Crystal & Space group & System & Method & Remark & Result & expt. \\
\hline
CaMg$_{2}$ & P6$_{3}$/mmc & neutral Ca-site vacancy (VCa), 36-atom cell, Mg-rich & DFT-r2SCAN & doubtful & E$_{form}$ 1.38 eV & - \\
SrCaVTaO$_{6}$ & Pmmm & - & PET-OMat-S (machine-learned potential) & doubtful: the cell and its end members may not have kept one structure & E$_{mix}$ (ref. Sr$_{2}$VTaO$_{6}$ and Ca$_{2}$VTaO$_{6}$, both P4/mmm) 0.915 meV per atom & - \\
Ga$_{3}$P$_{2}$N & Cmc2$_{1}$ & - & r2SCAN+rVV10 & doubtful: it includes the strain energy of another functional's geometry & E$_{f}$ -0.48 eV/atom & - \\
orthorhombic LaScO$_{3}$(001) & - & 11.3 Å film & DFT-PBE & doubtful: it includes the strain energy of another functional's geometry & E$_{surf}$ 1.05 J m-2 & - \\
Zr3CuPd3Si2 & P-62m & - & DFT-PBEsol & - & density of states N(E) averaged over approximately E$_{F}$ ± 0.4 eV 0.540 states/eV per atom; E$_{mix}$ (ref. Zr$_{3}$Cu$_{4}$Si$_{2}$ and Zr$_{3}$Pd$_{4}$Si$_{2}$, both P31m) -57.24 meV per atom & - \\
Sb2S3 & P-3m1 & - & rev-vdW-DF2 & - & hole eff. mass (directional harmonic avg.) 0.642 m_0 & - \\
BN & - & Se dopant on a N site (SeN) in a sheet, 1 in 16 & DFT-PBEsol & doubtful & EA 2.71 eV & - \\
MgV$_{2}$O$_{6}$ & Amm2 & neutral O-site vacancy ($\mathrm{v_{O}}$) (3-fold site), 36-atom cell & DFT-PBEsol & - & mean outward NN displacement Δr around the defect 0.410 Å; largest host-atom relaxation distance 1.292 Å & - \\
CuO(101) & P4$_{2}$/mmc & 10.1 Å film & rev-vdW-DF2 & doubtful: it includes the strain energy of another functional's geometry & E$_{surf}$ 0.84 J m-2 & - \\
Al₄GaInN₆ & No. 8 & - & DFT-PBEsol & - & ρ 4.579 g/cm³; average nearest-neighbour interatomic distance 1.913 Å; unit-cell parameter a 16.64 Å; unit-cell edge length b 3.181 Å; c lattice constant 5.159 Å; angle β between the conventional lattice vectors a and c 90.22 degrees & - \\
Mo$_{3}$NbV$_{2}$S$_{12}$ & - & 2D sheet & DFT-r2SCAN & - & ΔE$_{mix}$ vs. isostructural 2D MoVS$_{4}$ and 2D MoNbS$_{4}$ 2.247 meV per atom & - \\
C54 TiSi2 & Fddd & (001) surface, 4.3 Å film & DFT-PBEsol & - & density of states N(E) averaged over approximately E$_{F}$ ± 0.2 eV 0.782 states/eV per atom & - \\
CuSnO$_{2}$ & P4mm & 2D sheet, 1 layer & PBE+D3(BJ) & doubtful & density of states N(E) averaged over approximately E$_{F}$ ± 0.2 eV 0.249 states/eV per atom & - \\
Ge$_{2}$BiSbTe$_{5}$(010) & Cm & 9.1 Å film & DFT-r2SCAN & - & E$_{surf}$ 0.20 J m-2 & - \\
CuZr$_{2}$(110) & I4/mmm & 11.3 Å film & DFT-PBEsol & - & density of states N(E) averaged over approximately E$_{F}$ ± 0.2 eV 1.016 states/eV per atom & - \\
RbAuSe & Cmcm & under +1.6% of biaxial strain in the (100) plane & DFT-PBEsol & - & unit-cell parameter a 6.756 Å; unit-cell edge length b 8.492 Å; c lattice constant 6.901 Å & RbAuSe (Cmcm): a = 6.782, b = 8.332, c = 6.744 Å (diffraction, on the paper's own axes) \\